Q: What does DFT (r2SCAN) give for CoVSi (space group No. 194)?
A: The volume per atom is 12 Å^3/atom.
Experimentally, CoVSi (Pnma) has a volume of 12.23 Å³/atom (293 K, diffraction).

Task: estimate the PET-MAD-S 1.6 (machine-learned potential) result for Ca6Mg2CN (space group P4/mmm) (1 + 1 superlattice).
Answer: volume per atom 26 Å^3/atom

Q: What does DFT (r2SCAN) give for Cu2NaKSe2 (space group No. 164)?
A: The volume per atom is 22 Å^3/atom.

Q: What does DFT-PBEsol give for Rb3Cs3TeSe5 (space group No. 157) (2/2 superlattice)?
A: The volume per atom is 42 Å^3/atom.

Task: estimate the r²SCAN-L result for AuAg (space group No. 51) (1/1 superlattice).
Answer: volume per atom 18 Å^3/atom

Task: estimate the hybrid DFT (HSE06) result for InRbAsH (space group No. 186).
Answer: volume per atom 27 Å^3/atom

Task: estimate the DFT-PBEsol result for ZnMg2As2 (space group No. 156).
Answer: volume per atom 20 Å^3/atom

Q: What does MACE-MPA-0 (machine-learned potential) give for Ag2TiHf (space group No. 11) (2/2 superlattice) (remark: doubtful: it relaxed to a cell whose proportions differ from the given one's by over 8%)?
A: The volume per atom is 19 Å^3/atom.

Q: What does OFR2 give for B2 FeCo (space group No. 221)?
A: The volume per atom is 11 Å^3/atom.
As measured, it has a volume of 11.66 Å³/atom (diffraction).

Task: estimate the DFT-PBEsol result for β-MoGe2 (space group I4/mmm).
Answer: volume per atom 15 Å^3/atom
As measured, MoGe2 (Pnma) has a volume of 15.65 Å³/atom (diffraction).

Task: estimate the DFT (r2SCAN) result for NaLiPbGeBr3Cl3 (space group R3) (2 + 2 superlattice).
Answer: volume per atom 29 Å^3/atom

Q: What does BEEF-vdW give for CuInSeS (space group Pm) (2 + 2 superlattice)?
A: The volume per atom is 24 Å^3/atom.

Task: estimate the HSE06+D3 result for Y2H2ClI3 (space group No. 156).
Answer: volume per atom 25 Å^3/atom

Task: estimate the MACE-MPA-0 (machine-learned potential) result for Co2IrW (space group No. 38).
Answer: volume per atom 13 Å^3/atom

Task: estimate the DFT (r2SCAN) result for RuMoSi (space group No. 187).
Answer: volume per atom 14 Å^3/atom

Q: What does DFT (r2SCAN) give for NiAs-type aluminum arsenide?
A: The volume per atom is 18 Å^3/atom.
Experiment gives AlAs (F-43m) a volume of 22.67 Å³/atom (diffraction).

Q: What does optB88-vdW give for MoPt2 (space group I4/mmm)?
A: The volume per atom is 16 Å^3/atom.
In the lab, MoPt2 (Immm) shows a volume of 14.77 Å³/atom (diffraction).

Task: estimate the DFT-PBEsol result for YSiGe (space group No. 13) (2/2 superlattice).
Answer: volume per atom 20 Å^3/atom

Task: estimate the PET-MAD-S 1.6 (machine-learned potential) result for MgCd3Se4 (space group No. 160).
Answer: volume per atom 28 Å^3/atom

Task: estimate the DFT (r2SCAN) result for TiFe2Al (space group P4/mmm).
Answer: volume per atom 12 Å^3/atom

Q: What does MACE-MPA-0 (machine-learned potential) give for ZrKO3 (space group No. 12)?
A: The volume per atom is 15 Å^3/atom.

Q: What does DFT (r2SCAN) give for indium (space group No. 139)?
A: The volume per atom is 27 Å^3/atom.
In the lab, it shows a volume of 25.49 Å³/atom (diffraction).

Q: What does EAM (force field) give for NiCuAg2 (space group No. 35) (2/2 superlattice)?
A: The volume per atom is 15 Å^3/atom.

Q: What does DFT-PBEsol give for Sc4Te2SeS (space group No. 160) (1/1 superlattice)?
A: The volume per atom is 21 Å^3/atom.